Computed values

Compound, Space group, Case, experiment, Theory, Result
(11-20) InGaP2 surface, "R-3m, rhombohedral", thickness t = 8.0 Å, "bulk Ga0.5In0.5P (alloy, F-43m): band gap = 1.9 eV (298 K, direct, random alloy (disordered Ga/In))", hybrid DFT (HSE06), computed smallest direct gap 1.509 eV
ScSbSe2Te, "Cm, monoclinic", -, -, HISS+SOC, computed smallest direct gap 1.256 eV
YZnAsO, "R-3m, rhombohedral", -, YZnAsO (P4/nmm): band gap = 1.9 eV (optical), SOGGA, computed smallest direct gap 0.667 eV
(100) AgZn2GaS4 surface, "I-42m, tetragonal", thickness t = 13.7 Å, -, DFT (r2SCAN), computed smallest direct gap 1.854 eV
(11-20) Mg2CdHgTe4 surface, "P3m1, trigonal", thickness t = 11.4 Å, -, HISS, computed smallest direct gap 2.409 eV
(110) K2NaIrH6 surface, "Fm-3m, cubic", thickness t = 11.3 Å, -, HISS, computed smallest direct gap 3.800 eV
(110) MgCdSSe surface, "Pmn21, orthorhombic", thickness t = 10.8 Å, -, hybrid DFT (HSE06), computed smallest direct gap 2.948 eV
(010) Cd4HgS4Te surface, "Cm, monoclinic", thickness t = 4.2 Å, -, DFT (r2SCAN), computed smallest direct gap 2.271 eV
KAuC2, "P4/mmm, tetragonal", -, -, HSE12, computed smallest direct gap 3.315 eV
ScIn3GaN5, Imm2, -, -, HISS, computed smallest direct gap 2.061 eV; hole eff. mass (directional harmonic avg.) 0.719 mₑ
(100) K2SnBr4 surface, "C2/m, monoclinic", thickness t = 18.6 Å, -, GW (G0W0@r2SCAN), computed smallest direct gap 4.465 eV
YTaO4 (yttrium tantalate), "I41md, tetragonal", -, YTaO4 (C2/c): band gap = 5.0 eV (transmittance), DFT (r2SCAN), computed smallest direct gap 4.079 eV